Computed values

## lanthanum indate(010) surface [P21/m, no. 11], 4.1 Å thick layer
DFT (r2SCAN) results
surface energy: 0.91 J m-2

## pyrite platinum pernitride
PET-OMAD-S (machine-learned potential) results
mean atomic volume: 9.2 Å³/atom

## Ag3Zn2Al6 [R-3m, no. 166], aluminum-site gallium (next to 9 Al and 3 Zn), substitution level 1/24
DFT (r2SCAN) results
substitution energy: 0.14 eV

## O2I [P21/c], neutral O interstitial, 24-atom cell
HISS results
calculated largest spacing between adjacent energy levels near the Fermi level: 3.317 eV
calculated energy separation between the highest filled and lowest empty states: 3.317 eV

## Ta4MoVC6(100) surface [C2/m, no. 12], 9.3 Å thick layer
DFT (r2SCAN) results
surface energy: 3.38 J m-2

## tetradymite (Bi2Te2S) [R-3m]
HSE06+D3(BJ) results
calculated largest spacing between adjacent energy levels near the Fermi level: 0.754 eV
calculated energy separation between the highest filled and lowest empty states: 0.754 eV
lab value: band gap 0.22 eV (polycrystal, from the Seebeck coefficient against temperature)

## Ga8NP7 [R3], neutral P-on-Ga antisite (site 1 of 4), 32-atom cell
DFT (r2SCAN) results
maximum host-atom displacement: 0.316 angstrom

## Sc2I3 [C2/m, no. 12], scandium-site titanium (4-fold site), 8.33% Ti-doped
r²SCAN+D3(BJ) results
net magnetic moment of the simulation cell (spin only): 1 Bohr magnetons
highest spin magnetic moment among all atomic sites: 1.133 Bohr magnetons

## Mg6Zn2S3O2SeTe2 [Pmm2]
DFT-PBEsol results
ΔEf: -1.16 eV/atom

## Ga3Al5As4Sb4 [R3m, no. 160]
HISS results
calculated largest spacing between adjacent energy levels near the Fermi level: 0.820 eV
calculated energy separation between the highest filled and lowest empty states: 0.820 eV

## LaCu4AsP2 [P4/nmm, no. 129], neutral lanthanum-site vacancy, 32-atom simulation cell
hybrid DFT (HSE06) results
electronic DOS in a window of about ±0.4 eV centered on the Fermi energy: 0.219 states/eV per atom

## Hf8FeCoZn2 [I4/mmm, no. 139]
DFT (r2SCAN) results
remark: doubtful: the cells may be in different spin or electronic states, so their differences needn't come from the stated change
E_mix (ref. Hf4FeZn and Hf4CoZn, both P4/mmm): -8.983 meV per atom